Calculated properties

Within r²SCAN+SOC, MgAu₂Al (space group P4/mmm) is found to have a volume of 16 Å³ per atom. Within HSE06, BiTeF (space group P63mc) (-1% biaxial strain in the (0001) plane) (remark: without LO-TO splitting) is found to have a highest zone-center phonon frequency of 224 cm⁻¹. HfTiMo₆ (space group Cmmm) was studied in MACE-MPA-0 (machine-learned potential), where its volume equals 16 Å³ per atom. Within BLYP, In₂AgSn₂ (space group P3m1) is found to have a formation energy of 0.1 eV per atom. sodium yttrium oxide (NaYO₂) (space group P6₃/mmc) was studied in PET-OMat-S (machine-learned potential), where its volume equals 14 Å³ per atom. As measured, NaYO2 (C2/c) has a volume of 13.62 Å³/atom (diffraction). Within PBEsol, MgHfIrZn (space group F4̄3m) (remark: without LO-TO splitting) is found to have a highest zone-center phonon frequency of 284 cm⁻¹. Within r2SCAN, TaMo₂SiC₄ (space group P3m1) is found to have a resistivity from phonons at 300 K (in the basal plane) of 34.45 μΩ cm, a resistivity from phonons at 300 K (along c) of 310.6 μΩ cm, an electron-phonon coupling constant λ of 0.568 and an electrons' mean free path at 300 K of 5.318 nm. Within HSE12s, Ti3Nb3W2Al4 (space group I4/mmm) is found to have a volume of 16 Å³ per atom. Within PBEsol, Mg2SnSiP4 (space group I-4) is found to have a volume of 23 Å³ per atom. Within r²SCAN+D3(BJ), Mo₃HfS₇Te (space group P3m1) is found to have a formation energy of -1.0 eV per atom. BaCuAgSnS₃Se (space group P1) was studied in AM05 (remark: doubtful: it includes the strain energy of another functional's geometry), where its formation energy equals -0.7 eV per atom. Cd₃Zn₂Se₂Te₃ (space group R3m) (+1.5% biaxial strain in the (0001) plane) was studied in PBEsol, where its lowest optical phonon at the zone centre (negative if imaginary) equals 23.95 cm⁻¹. Within r²SCAN+D3(BJ), spinel cadmium aluminate (space group Fd3̄m) is found to have a formation energy of -2.7 eV per atom. Experimentally, it has a formation enthalpy of -1917 kJ/mol, or -2.838 eV/atom (298 K, Kubaschewski's thermochemical tables). CrIr2Zn (space group Cmmm) was studied in MACE-MPA-0 (machine-learned potential), where its highest zone-centre vibration of the computed cell equals 280.0 cm⁻¹. Within r²SCAN+D3(BJ), copper indium telluride (CuInTe₂) (space group Pmn2₁) is found to have an energy relative to the I-42d structure of 51.08 meV/atom. InSbSe₃ (space group Cmc2₁) (-1.5% uniaxial strain along [100]) was studied in LDA, where its volume equals 25 Å³ per atom.